When GeCl4 adsorbed on model SiOCH: methylated a-SiO2, 2.8 Si-CH3 nm⁻², 1.4 OH nm⁻² (1.45 nm² cell, gas at 10 Pa) is calculated with transition-state theory on ωB97M-V//r²SCAN+rVV10 (remark: not checked against measurements; one patch of a glass that a learned potential made; the slab may have a lower form), the base-10 logarithm of the equilibrium fractional coverage of the intact adsorbate at 250 °C, without reactions is -7.7.
We ran r²SCAN-D4/SMD//B3LYP-D4 with no outer waters and a literature proton hydration energy on the aqueous acid–base equilibrium [MoOCl(OH)2(H2O)2] ⇌ H⁺ + [MoOCl(OH)3(H2O)]⁻ (remark: the same calculation in ωB97M-V/SMD missed its lab check; the method's mean absolute error on like measurements is 4.0 log units) and found that its acid dissociation exponent at 25 °C is 3.2.
We ran r²SCAN-D4//PBE0-D3(BJ) on the gas-phase reaction Ag(hfac)(NMe3) → Ag(hfac) + NMe3 (hfac: hexafluoroacetylacetonato) (remark: not checked against measurements) and found that its bond dissociation enthalpy (BDE) at 298 K is 124.9 kJ/mol.
We ran r²SCAN with semicore states on an O atom (bonded to 1 In, 2 Ga and 1 Zn at 1.89 to 2.27 Å) in amorphous InGaZnO4 of low density (5.53 g/cm³) (defect-free, quenched sample 5) (remark: such values missed their lab check; a learned potential made the glass) and found that its ¹⁷O QCC (C_Q) is 2.99 MHz.
We ran PBEsol on HSE06 geometries on a Si dopant on a Hf site (Si_Hf) in ferroelectric orthorhombic hafnium oxide (charge +1, spin 1/2, about C1 symmetry, nucleus: Si with 6 O at 1.78 to 1.87 Å, part of the defect, 1.78 Å from the atom with the most spin) (remark: the electron may be partly the host's own; the isotropic part lacks core polarization) and found that its Si-29 contact hyperfine constant is 26.5 MHz and its b(²⁹Si) (A∥ = a + 2b) is -0.49 MHz.
We ran r²SCAN ΔSCF on r²SCAN+rVV10 geometries on a surface Al atom (bonded to 6 Ru and 3 Al, and to C and W of the adsorbate; 0.1 Å below the adsorbate-free surface's top heavy atom) beside intact adsorbed W(CO)6 on bare RuAl (110) substrate (coverage 1.00 per nm²) (remark: its lab check passed, but had no case like this; at best metastable, as a reacted form is lower) and found that its Al 2p3/2 relative binding energy (substrate line set to zero) is 0.59 eV, its initial-state contribution to the substrate-referenced aluminum 2p3/2 binding-energy shift is 0.67 eV and its Al 2p3/2 XPS shift due to final-state effects, measured from the substrate's own peak is -0.08 eV.
When gaseous Al(SH)3 (name: tris(sulfanyl)aluminium) is calculated with ωB97M-V//ωB97X-D3(BJ) (remark: not checked against measurements), the IE_v is 10.05 eV, the adiabatic ionization energy is 9.48 eV, the EA_adiab is 0.71 eV and the vertical electron detachment energy of the anion is 1.90 eV.
We ran RPBE//rev-vdW-DF2 on the reaction CH3C(CH3)N* + O* → CH3C(CH2)N* + OH* on the Mo(321) surface (remark: not checked against measurements) and found that its reaction energy relative to isolated adsorbed species, without coadsorbate interactions is 0.16 eV.
When the reaction Mg-O + H2O → Mg-OH + H-O of one molecule with one Mg-O bond in glassy MgSiO3 (at one 3.04 Å bond picked as typical, with the attacked Mg bonded to 5 O, and the leaving O to 2 Si at angles of 77° and 149° to the bond) is calculated with rev-vdW-DF2 on r²SCAN+rVV10 geometries (remark: not checked against measurements; a learned potential made the glass; other bonds change too; the search is unsure in glasses with a metal; counted from a lower form of the glass), the E(pre-reaction complex) − E(empty glass) − E(free molecule) is -0.76 eV.
We ran PBEsol on corundum-type gallium oxide and found that its length of lattice vector a is 5.004 Å and its c-axis lattice parameter is 13.452 Å. In the lab, it shows a = 4.982, c = 13.433 Å (powder).
We ran RPBE + Boltzmann transport with electron-phonon scattering on D022 VNi3 (space group I4/mmm, tetragonal) (remark: the same calculation in r2SCAN missed its lab check on Hall coefficients for a constant mean free path) and found that its ordinary low-field Hall coefficient R_H for B ∥ a at 295 K (negative for electrons) is 2.07 ×10⁻¹⁰ m³/C, its low-field ordinary Hall coefficient R_H at 295 K for B ∥ c is 2.52 ×10⁻¹⁰ m³/C, its directional mean of the ordinary Hall coefficient for ω_cτ ≪ 1 at 295 K (R_H < 0 for electrons) is 2.22 ×10⁻¹⁰ m³/C and its Hall mobility μ_H limited by electron-phonon scattering (T = 295 K, from orientationally averaged quantities) is 14 cm²/Vs.
When (111) cleavage through a layer of substitutional Ca on Cu sites in cubic Cu (copper) (space group Fm-3m, cubic) (4.52 Ca per nm² or 1 per 4 primitive cells of the plane, neutral cell, cut between atomic planes 2.06 Å apart) is calculated with r²SCAN, the energy per unit area to pull the two half-crystals rigidly apart by 0.25 Å is 0.196 J m⁻², the energy per unit area to pull the two half-crystals rigidly apart by 0.45 Å is 0.505 J m⁻², the energy per unit area to pull the two half-crystals rigidly apart by 0.53 Å is 0.639 J m⁻², the energy per unit area to pull the two half-crystals rigidly apart by 0.65 Å is 0.841 J m⁻², the energy per unit area to pull the two half-crystals rigidly apart by 0.9 Å is 1.231 J m⁻² and the energy per unit area to pull the two half-crystals rigidly apart by 1.4 Å is 1.813 J m⁻².
We ran r²SCAN-D4/SMD//B3LYP-D4 with no outer waters and a literature proton hydration energy on the aqueous equilibrium [Sc(NH3)(H2O)7]³⁺ ⇌ [Sc(NH3)(OH)(H2O)4]²⁺ + 2 H2O + H⁺ (remark: the same calculation in ωB97M-V/SMD missed its lab check; the method's mean absolute error on like measurements is 4.0 log units) and found that its acid dissociation exponent at 25 °C is -2.5.
When WCl5 adsorption on hydroxylated hexagonal La2O3(0001), OH coverage 10.0 nm⁻² (coverage 0.83 per nm², intact) is calculated with HSE06-D3//r²SCAN+rVV10 (remark: not checked against measurements; one of several forms of this termination; the surface is metastable, as it has a lower form; a bond of the surface opens), the E_slab+ads − E_slab − E_ads,free is -5.00 eV.
When Cl on O's site in amorphous In-Ga-Zn oxide (In:Ga:Zn = 1:4:1) (at an O site originally bonded to Ga at 1.91 Å, Zn at 1.92 Å, In at 2.44 Å) is calculated with HSE06 (remark: a learned potential made the glass; not checked against measurements; one site in one model), the O vacancy filling energy relative to ½Cl2 (q = 0 empty, q = +1 filled, E_F at the CBM, negative if exothermic) is -2.36 eV and the O vacancy filling energy relative to ½Cl2 (q = +2 empty, q = +1 filled, E_F at the CBM, negative if exothermic) is -2.11 eV.
We ran ωB97X-D3(BJ) on the reactant complex of the gas-phase reaction Ru(cyclo[CHCHCHCHN])(EtCp) + Si(NH2)4 → Ru(NHSi(NH2)3)(EtCp) + cyclo[CHCHCHCHNH] (singlet; second reactant: a molecular model of an amino group; surface modeled: silicon nitride) and found that its entropy change from the isolated reactants at 298 K and 1 bar is -161.9 J/(mol K) and its overall charge on the first reactant's atoms by Hirshfeld (stockholder) partitioning is 0.03 e.